Computed values

ZnMg3O4 (P-43m) by DFT-LDA -> cell volume per atom 11.4 Å³/atom
Ag4Au (I4/m), at 5 GPa by HSE06 hybrid DFT -> cell volume per atom 16.9 Å³/atom
AlB2N3 (P3m1) by DFT (PBEsol) -> cell volume per atom 7.4 Å³/atom
TaLuN2 (P63/mmc) by mBEEF -> cell volume per atom 11.5 Å³/atom
In2GeTe (I-42d) by HISS+SOC -> cell volume per atom 32.1 Å³/atom
hexagonal MoP, -1.5% biaxial strain in the (11-20) plane by PET-OMat-S (machine-learned potential) -> cell volume per atom 14.2 Å³/atom; vs expt.: unstrained MoP (P-6m2): volume 14.35 Å³/atom (diffraction)
AuAgY2Te (Amm2) by r2SCAN meta-GGA -> cell volume per atom 26.6 Å³/atom
Al2IClBr4 (P1) by HSE06+D3(BJ) -> cell volume per atom 27.0 Å³/atom
Pt3NiW (Cm) by PET-OMat-S (machine-learned potential) -> cell volume per atom 14.7 Å³/atom
AgLuO (P4/nmm) by r2SCAN meta-GGA -> cell volume per atom 17.3 Å³/atom
NaClF2 (P63/mmc) by PET-MAD-S 1.6 (machine-learned potential) -> cell volume per atom 16.9 Å³/atom
PtSnZr2Se8 (P3m1) by BEEF-vdW -> cell volume per atom 27.5 Å³/atom
tetragonal scheelite VBiO4, -2% biaxial strain in the (001) plane by SG4 -> cell volume per atom 12.4 Å³/atom; vs expt.: unstrained VBiO4 (Pbcn): volume 13.44 Å³/atom (diffraction)
Al2Ga3P4Sb (R3m) by GFN1-xTB (tight binding) -> cell volume per atom 23.1 Å³/atom
Hf2CSn MAX phase by r2SCAN meta-GGA -> cell volume per atom 17.3 Å³/atom
SnSi3CGe3 (P3m1) by HSE06 hybrid DFT -> cell volume per atom 19.9 Å³/atom
RhAu (P-6m2) by r²SCAN+rVV10 -> cell volume per atom 15.7 Å³/atom
Al2InP3 (P3m1), at 2 GPa by WC -> cell volume per atom 21.5 Å³/atom
CdNSe3 (R-3) by rVV10 -> cell volume per atom 22.0 Å³/atom
GeP (C2/m) by r²SCAN+D3(BJ) -> cell volume per atom 21.7 Å³/atom
IrMo3 (Pm-3n) by mBEEF -> cell volume per atom 14.9 Å³/atom
TiSeHI (R3m) by DFT-LDA -> cell volume per atom 17.3 Å³/atom
MoMgF6 (R-3) by HSE06 hybrid DFT -> cell volume per atom 15.1 Å³/atom
CdMnSr2O2Se2 (Cm) by PET-OMat-S (machine-learned potential) -> cell volume per atom 23.2 Å³/atom